DFT results

ordered NiGa₀.₅Al₀.₅ (P4/mmm) ((110) plane strained biaxially by +1%) was studied in DFT-PBE, where its theoretical energy band gap equals 0.00 eV.
Within DFT-PBEsol, K₂La₂Si₃O₁₀ (I4/mmm) is found to have a theoretical energy band gap of 2.68 eV.
Within DFT-PBE, lead titanate (Amm2) is found to have a theoretical energy band gap of 2.25 eV.
Within PBE0@PBE, Cs₂Pb₂Br₃I₃ (Cmmm) is found to have a theoretical energy band gap of 2.48 eV. In experiments on Cs2Pb2Br3I3 (alloy, Pnma), the band gap is 2.17 eV (film, 295 K, optical absorption).
HfZr3O8 (Amm2) (-0.75% biaxial strain in the (001) plane) was studied in DFT (LDA), where its theoretical energy band gap equals 4.09 eV.
Within PBE+D3(BJ), SnMoS₄ (P6̄m2) (constrained to the TiMoS₄ lattice) is found to have a theoretical energy band gap of 0.00 eV.
KCuWN₂ (P4̄m2) was studied in optB88-vdW, where its theoretical energy band gap equals 0.00 eV.
Within DFT-HSE06, SnSiO4 (Cmmm) (+0.8% biaxial strain in the (001) plane) is found to have a theoretical energy band gap of 3.60 eV.